* red lead (Pb₃O₄) (space group Pbam, #55), (1 0 0) surface plane, 6.8 Å film: SevenNet-l3i5 (machine-learned potential) specific surface energy 0.2 J/m^2
* Cu₃Ni₂Pt (space group Cm, #8): MACE-MPA-0 (machine-learned potential) ΔHf 0.0 eV per atom
* CaO₄Ti₂ (space group Cmcm, #63), substitutional barium on the calcium site (BaCa), 25% Ba: r²SCAN cell parameter a 3.138 Å, b 9.762 Å, c lattice constant 10.13 Å, mean dopant–neighbour distance over the 6 closest atoms 2.551 Å, volume change per atom 3.743 %
* ClNdTe (space group P4/nmm, #129): SCAN+rVV10 ΔHf -2.2 eV per atom
* CsCl-type CdDy: MACE-MPA-0 (machine-learned potential) ΔHf -0.3 eV per atom
* ordered Cd₀.₂₅Hg₀.₇₅S₀.₅Te₀.₅ (space group Amm2, #38), neutral missing sulfur atom (VS), 32-atom cell, from the pure elements: GGA-PBEsol E_f 1.4 eV
* CGaHf₃ (space group Cmcm, #63), substitutional manganese on the hafnium site (MnHf) (14-fold site), 8.33% Mn: PBEsol+DMFT largest lasting magnetic moment of any d shell in the paramagnetic regime 2.568 Bohr magnetons, highest instantaneous on-site magnetic moment of the d electrons 3.030 Bohr magnetons
* PdNiF6 (space group R-3), Pt substituting for Ni, 1 in 4: GGA-PBEsol total magnetic moment per cell 4 Bohr magnetons, highest spin moment of any atom 1.567 Bohr magnetons
* Mn₅Ta (space group Cmmm, #65): PBEsol+DMFT largest lasting magnetic moment of any d shell in the paramagnetic regime 1.638 Bohr magnetons, highest instantaneous on-site magnetic moment of the d electrons 2.516 Bohr magnetons, quasiparticle mass enhancement 2.611
* NiSc (space group Pm-3m, #221): GGA-PBEsol density of states within about 0.2 eV of the Fermi energy 0.657 states/eV per atom, Fermi-surface average of vF 5.994 10⁵ m/s
* β-molybdenum disilicide (space group P6₂22, #180): optB86b-vdW average volume per atom 13 Å³/atom; vs experimental value: MoSi2 (I4/mmm): volume 13.42 Å³/atom (diffraction)
* cesium tetrachloroferrate(III) (CsFeCl₄) (space group Pnma, #62), neutral native chlorine interstitial (Clᵢ), 24-atom cell, from the pure elements: PET-OMat-S (machine-learned potential) E_f 0.1 eV
* ordered In₀.₅GaSc₀.₅YN₃ (space group Amm2, #38): r²SCAN average nearest-neighbor distance around Y (CN = 5) 2.269 Å
* HgO₂Sr (space group R-3m, #166), neutral antisite mercury on the strontium sublattice (HgSr), 28-atom cell, from the pure elements: r²SCAN (remark: doubtful: it includes the strain energy of another functional's geometry) E_f 6.3 eV
* HfGe2BiO8, (100) film, about 10 Å thick, with S for the outermost O: GGA-PBEsol average nearest-neighbor distance 1.870 Å, thickness between the outermost atoms 10.84 Å, substituent–host NN distance in the slab 2.182 Å
* palladium monotelluride (PdTe) (space group R3m, #160): LDA density of states within about 0.4 eV of the Fermi energy 0.483 states/eV per atom
* Ga₂GeNa₂S₆ (space group Fdd2, #43), neutral native sodium interstitial (Naᵢ), 44-atom cell: GGA-PBEsol total magnetic moment per cell 1 Bohr magnetons, highest spin moment of any atom 0.187 Bohr magnetons
* BaSr (space group Fd-3m), (111) surface, 11.0 Å film: r²SCAN specific surface energy 0.4 J/m^2
* CuAsO4 (space group C2/c), neutral O vacancy (site 1 of 2), 36-atom cell, from the pure elements: HSE E_f 2.0 eV
* NiRu₄Y₅(1 0 1) surface (space group P4/mmm, #123), 6.6 Å film: r²SCAN calculated Eg 0.0 eV
* AsAuTe(1 0 0) surface (space group C2/m, #12), 11.8 Å film: HSE work function Φ 4.8 eV
* V4Mo5 (space group I4/mmm), (110) surface, 6.5 Å film: r²SCAN average nearest-neighbor distance 2.601 Å, vertical distance between the film's topmost and bottommost nuclei 4.242 Å, min. internuclear distance 2.565 Å
* SrSiAs2, (110) film, about 10 Å thick (on the ordered crystal's own axes), with Sb for the outermost As: HLE16 CBM depth below vacuum 4.1 eV
* As₃Sc₄Te (space group P6₃/mmc, #194), substitutional phosphorus on the arsenic site (PAs) (site 1 of 2), 1 in 18: r²SCAN density of states within about 0.4 eV of the Fermi energy 0.306 states/eV per atom
* NiAs-type CuSn (space group P6₃/mmc, #194): GGA-PBEsol density of states within about 0.4 eV of the Fermi energy 0.324 states/eV per atom
* AgNiPt₄(1 1 0) surface (space group P4/mmm, #123), 7.8 Å film: HSE03 net spin moment 0.3 μB/atom
* α′-Ag₃In (space group Pm-3m, #221), substitutional lithium on the silver site (LiAg), 1 in 24: HSE (remark: doubtful) density of states within about 0.4 eV of the Fermi energy 0.281 states/eV per atom
* Au₂BaCa₂(1 0 0) surface (space group I4/mmm, #139), 9.6 Å film: r2SCAN+SOC (remark: doubtful: it includes the strain energy of another functional's geometry) specific surface energy 0.5 J/m^2
* Pd₂RuTa (space group P4/mmm, #123): GGA-PBEsol cell parameter a 3.812 Å, c lattice constant 4.035 Å
* ordered CdS₀.₆Se₀.₂Te₀.₂(1 0 0) surface (space group Imm2, #44), 8.5 Å film: HSE calculated minimum direct band gap 1.839 eV
* BaBr₂H₄O₂(0 0 1) surface (space group C2/c, #15), 11.4 Å film: r²SCAN IP 6.7 eV
* FeLaMnSi₂(1 0 0) surface (space group I-4m2, #119), 4.0 Å film: GGA-PBEsol degree of spin polarisation around EF -21.86 %, highest spin moment of any atom 2.888 Bohr magnetons